DFT results

At the PBE level, C$_4$PbSi$_3$ (space group #156) (+1.5% uniaxial strain along [11-20]) shows a lattice constant a of 3.249 Å, a lattice constant c of 10.79 Å, a density of 5.660 g/cm³, a mean distance to the nearest neighbour of 1.925 Å, a shortest distance from Pb to its first shell of neighbours of 2.153 Å and a longest distance from Pb to its first shell of neighbours of 2.322 Å. At the r2SCAN+D3(BJ) level, ordered InTe$_{0.5}$Se$_{0.5}$ (space group #187) (+4.5% biaxial strain in the (0001) plane, other dimensions held) shows a theoretical band gap of 0.00 eV. At the PBEsol level, Ir$_2$MgO$_4$ (space group #227) (+3% biaxial strain in the (001) plane, other dimensions held) shows a lowest optical phonon at the zone centre (negative if imaginary) of 127.3 cm⁻¹. At the PBE level, ordered Ge$_{0.125}$Si$_{0.875}$ (space group #115) shows an elastic Debye temperature of 570.9 K. At the PBE level, sodium carbonate (space group #12) (+3% biaxial strain in the (010) plane) (remark: without LO-TO splitting) shows a highest zone-center phonon of 1400 cm⁻¹. In experiments on Na2CO3 (C2/m), the highest zone-centre phonon is 1425 cm⁻¹ (film, 80 K, infrared absorption). According to BLYP, NaHMn₂O₅ (space group Cm) (remark: not the ground state; doubtful: it includes the strain energy of another functional's geometry) has a formation energy of -1.74 eV per atom. At the PBEsol level, Ag$_2$Br$_4$Cl$_2$Sn (space group #139) shows a volume of 25.8 Å³ per atom. At the r2SCAN level, NbO$_6$Sr$_2$Ti (space group #123) (+3% biaxial strain in the (001) plane) shows a volume of 13.1 Å³ per atom. According to PBE, CdPbSe$_3$Sn (space group #107) (at 4 GPa) has a density of states within about 0.2 eV of the Fermi level of 0.084 states/eV per atom. At the PBE level, AuC$_4$Cs$_4$Rh (space group #164) (remark: doubtful) shows a hole mass (harmonic mean over directions) of 3.284 m_e. At the LDA level, ordered Si$_{0.5}$Ge$_{0.5}$ (space group #187) (+2.4% biaxial strain in the (10-10) plane) shows a theoretical band gap of 0.00 eV. Experimentally, Si0.5Ge0.5 (alloy, amorphous) has an optical gap of 1.43 eV (film, hydrogenated a-Si,Ge:H, about 50 at.% Ge, magnetron sputtered, Tauc plot). According to HSE06@PBE, wurtzite magnesium selenide has a theoretical smallest direct gap of 3.577 eV. Experimentally, MgSe (zinc blende, F-43m) has a band gap of 4.05 eV (300 K). According to HSE06, HgS$_4$V$_2$ (space group #227) has a largest spin moment on one atom of 1.911 μB. At the PBEsol level, AuAgGa4 (space group Pmn21) (+0.8% biaxial strain in the (010) plane) shows a lattice constant a of 3.594 Å, a lattice constant b of 6.951 Å, a lattice constant c of 8.514 Å, a density of 9.115 g/cm³, a mean distance to the nearest neighbour of 2.655 Å and a shortest distance from Au to its first shell of neighbours of 2.594 Å. At the PBE+D3(BJ) level, ordered Mo$_{0.5}$W$_{0.5}$S$_2$ (space group #187) (+1% biaxial strain in the (0001) plane) (remark: without LO-TO splitting) shows a highest zone-center phonon of 463 cm⁻¹. At the PBEsol level, NbZr2MoB8 (space group Pmmm) shows a density of states within about 0.4 eV of the Fermi level of 0.293 states/eV per atom. According to HSE06@PBE, Ge2Bi2SeTe4 (space group Cm) has a theoretical smallest direct gap of 0.443 eV. At the PBEsol level, HgIn$_4$MgS$_8$ (space group #216) (+1.5% biaxial strain in the (110) plane) shows a theoretical band gap of 0.70 eV. At the rigid-ion Morse (force field) level, GeO$_8$SiZn$_4$ (space group #82) shows a lowest optical phonon at the zone centre (negative if imaginary) of 108.6 cm⁻¹. According to PBE+D3(BJ), WReS₄ (space group P-3m1) has a lattice constant a of 3.148 Å, a lattice constant c of 23.96 Å, a density of 8.048 g/cm³ and a mean distance to the nearest neighbour of 2.400 Å. According to PBEsol, strontium hafnate (space group #127) (+1.5% uniaxial strain along [110]) has a volume of 13.6 Å³ per atom. According to LDA, ordered AlP$_{0.5}$As$_{0.5}$ (space group #156) (+3% uniaxial strain along [0001], other dimensions held) has a static dielectric constant of 11.2. At the RPBE level, AsBiMg$_5$P$_2$Zn (space group #38) shows a theoretical smallest direct gap of 0.583 eV. According to r2SCAN, MgZnO2 (space group C2/m) (remark: doubtful) has a hole mass (harmonic mean over directions) of 0.972 m_e. According to MACE-MPA-0 (machine-learned potential), FePtPdNi (space group Pmmm) has a lowest optical phonon at the zone centre (negative if imaginary) of 114.9 cm⁻¹. At the r2SCAN level, BiCoTi (space group #216) shows a theoretical band gap of 1.00 eV. According to WC, ordered W$_{0.5}$Mo$_{0.5}$O$_3$ (space group #11) (+3% biaxial strain in the (001) plane) has a theoretical band gap of 1.53 eV. According to PBEsol, AlGa$_2$In$_3$P$_6$ (space group #157) (+2% biaxial strain in the (0001) plane, other dimensions held) has a lowest optical phonon at the zone centre (negative if imaginary) of 65.41 cm⁻¹. According to PET-OMat-S (machine-learned potential), B$_2$Fe$_2$NiPd (space group #8) has a formation energy of -0.14 eV per atom. According to rev-vdW-DF2, SSe$_2$TeW$_2$ (space group #156) (P3m1 order with 22% unlike pairs) has a volume of 21.0 Å³ per atom. According to GFN1-xTB (tight binding), 3C-silicon carbide (space group #216) has an energy relative to the P63mc (form 1) structure of -16.02 meV/atom. According to PBE0@PBE, Ag$_3$AuI$_4$ (space group #156) (-0.5% biaxial strain in the (0001) plane) has a theoretical band gap of 2.57 eV.